DFT (PBEsol) run on HfNbB2 (Amm2, No. 38), cell parameters taken from NbWB2 finished: ρ(300 K) = 10 μΩ cm
DFT (PBEsol) run on Li2AuHf (F-43m, No. 216) finished: calculated energy gap = 0.0 eV
rVV10 run on PdPtSe4 (P21/c, No. 14) finished: minimum optical phonon frequency ω_min at the Γ point (imaginary modes negative) = 15.30 cm⁻¹
HSE06 hybrid DFT run on BiAuCaSr (F-43m, No. 216) finished: calculated smallest valence-to-conduction band gap at the same k-point = 0.405 eV
revM06 run on PdTeO3 (P21/m, No. 11) finished: calculated energy gap = 4.4 eV
DD-r2SCANH run on NaKCsSb (P-3m1, No. 164), -4.5% [11-20] uniaxial strain finished: calculated smallest valence-to-conduction band gap at the same k-point = 1.348 eV
r2SCAN meta-GGA run on AlGaMgSe2Te2 (P1, No. 1) (remark: doubtful) finished: electron band mass = 0.45 m_0
MACE-MPA-0 (machine-learned potential) run on RhCoIr2Ba2B4 (C222, No. 21) finished: transverse wave speed cT in a polycrystalline solid = 2.261 km/s, elastic Debye temperature θD = 287.6 K
r2SCAN meta-GGA run on AlCu2Ba (C2/m, No. 12) finished: cell length a = 7.495 Å, b lattice parameter = 4.329 Å, unit cell dimension c = 6.180 Å, ρ = 5.279 g cm⁻³, ⟨dNN⟩ = 2.663 Å, average distance d_avg from Ba to the 14 nearest atoms = 3.588 Å
EAM (force field) run on AuCo3FeTi (R3m, No. 160) finished: volume per atom = 13 Å³/atom
DFT (PBEsol) run on AlIn6As6P (R3m, No. 160) finished: GH = 28.31 GPa, VRH-averaged elastic modulus E = 73.19 GPa, C11 = 102.3 GPa, C12 = 40.31 GPa, C13 = 33.54 GPa, C33 = 110.4 GPa
DFT (PBEsol) run on PbZnCu2S2Se2 (Fmm2, No. 42) finished: volume per atom = 22 Å³/atom
r2SCAN meta-GGA run on Zn3Sc (P63/mmc, No. 194) finished: ρ = 6.228 g cm⁻³, ⟨dNN⟩ = 2.717 Å, cell length a = 5.858 Å, unit cell dimension c = 4.326 Å, ⟨d⟩ from the Sc site to its 12 NNs = 2.868 Å
optB88-vdW run on ScK2SbTe3S (Pm, No. 6), +2.4% [001] uniaxial strain finished: calculated smallest valence-to-conduction band gap at the same k-point = 1.478 eV
DFT (PBEsol) run on CuTi3 (Pm-3n, No. 223) finished: vL (polycrystal) = 6.073 km/s, transverse wave speed cT in a polycrystalline solid = 3.220 km/s, elastic Debye temperature θD = 434.9 K
r2SCAN meta-GGA run on AlGaB2Sb4 (Cm, No. 8) finished: average first-shell bond length around the Sb site = 2.338 Å
r2SCAN meta-GGA run on RhLiTe2 (R-3m, No. 166) finished: formation enthalpy = -0.6 eV atom⁻¹
HSE06 hybrid DFT run on AlNiTa (Imma, No. 74) (remark: without LO-TO splitting) finished: highest phonon wavenumber at q = 0 (without LO–TO splitting) = 525 cm⁻¹
PET-OMat-S (machine-learned potential) run on LaBa (P-3m1, No. 164) finished: formation enthalpy = 0.1 eV atom⁻¹
r2SCAN meta-GGA run on AlCr2B (P63/mmc, No. 194) finished: cell length a = 2.869 Å, unit cell dimension c = 12.61 Å, ρ = 5.237 g cm⁻³, ⟨dNN⟩ = 2.156 Å, shortest Cr–neighbor distance in the first coordination shell = 2.002 Å, maximum distance from Cr to its first-shell neighbors = 2.002 Å
PET-OMat-S+D3(BJ) (machine-learned potential) run on Li2CdGeSe2Te2 (Fmm2), +1% biaxial strain in the (010) plane finished: minimum optical phonon frequency ω_min at the Γ point (imaginary modes negative) = 37.67 cm⁻¹
DFT (PBEsol) run on Sn2LiBr5 (P1, No. 1) finished: minimum optical phonon frequency ω_min at the Γ point (imaginary modes negative) = 32.73 cm⁻¹, ε∞ (isotropic average) = 5.383, long-wavelength refractive index n∞ averaged over polarisation directions = 2.320
HSE06+D3(BJ) run on AgGeSeS2 (C2/m, No. 12) finished: near-Fermi-level density of states (DOS, window half-width ≈ 0.2 eV) = 0.407 states/eV per atom
DFT-LDA run on 6H-CdI2 (P3m1) finished: volume per atom = 34 Å³/atom [measured: CdI2 (R-3m): volume 35.47 Å³/atom (diffraction)]